Calculations on GaAlIn₂P₃As (Cm) (+1% biaxial strain in the (010) plane) with PBEsol (remark: doubtful) yield a static k value of 13.8.

Calculations on CsH (P6₃/mmc) with r2SCAN+D4 yield a static k value of 7.2.

With PBEsol, we obtain for GaAgMg₂Se₄ (I4̄2m) a static k value of 9.0.

Calculations on MgCN₂ (I4̄m2) with r2SCAN yield a static k value of 5.3.

Calculations on BeZn3SeTe3 (Amm2) with r2SCAN yield a static k value of 9.8.

Calculations on SnIrTiLi (F4̄3m) with r2SCAN yield a static k value of 30.7.

With PBEsol, we obtain for AlGa₂InP₄ (P4̄2m) (+1% biaxial strain in the (001) plane) (remark: doubtful) a static k value of 12.7.

With PBEsol, we obtain for orthorhombic TaLaO₄ a static k value of 45.8. In the lab, TaLaO4 (monoclinic P21/c) shows a static permittivity of 21.2 (ceramic, 300 K, infrared reflectivity fit).

Calculations on ordered Mg₀.₆Zn₀.₄Te (I4̄m2) (+2.25% uniaxial strain along [001], other dimensions held) with PBEsol yield a static k value of 9.6.

Calculations on K2NbAsO6 (Fm-3m) with PBEsol yield a static k value of 36.2.

Calculations on RhNbGe (F4̄3m) with PBEsol (remark: doubtful) yield a static k value of 31.3.

With PBEsol, we obtain for KYO2 (P63/mmc) a static k value of 13.7.

With r2SCAN+D3(BJ)-ATM, we obtain for LiSbF6 (Fm-3m) a static k value of 4.6.

With PBEsol, we obtain for LuInGa2N4 (I-4) a static k value of 11.7.

With r2SCAN, we obtain for Cd₃BeSe₄ (I4̄2m) a static k value of 9.9.

Calculations on argutite (GeO₂) (-2.25% biaxial strain in the (110) plane) with PBEsol yield a static k value of 13.5. As measured, unstrained GeO2 (P42/mnm) has a static permittivity of 14.5 (single crystal, in the basal plane, infrared reflectance).

Calculations on SrCO₃ (P2₁/m) with r2SCAN yield a static k value of 7.3. Experiment gives SrCO3 (phase not stated) a static permittivity of 8.85 (291 K, at 0.2 MHz).

With SOGGA11, we obtain for Hg₂CdMgS₄ (Pm) a static k value of 12.5.

Calculations on Ga4AlP3As2 (R3m) (+3% biaxial strain in the (10-10) plane) with PBEsol (remark: doubtful) yield a static k value of 14.1.

With r2SCAN, we obtain for BeCd2O3 (Imm2) (remark: doubtful) a static k value of 15.0.

Calculations on Mg₃ZnSeTe₃ (Pmm2) with r2SCAN yield a static k value of 8.2.

Calculations on ordered MgS₀.₂Te₀.₈ (I4̄) with r2SCAN yield a static k value of 7.3.

Calculations on HfZr2GeC4 (P3m1) with PBEsol (remark: doubtful) yield a static k value of 22.3.

With r2SCAN, we obtain for NbLaMg₂O₆ (R3) a static k value of 19.3.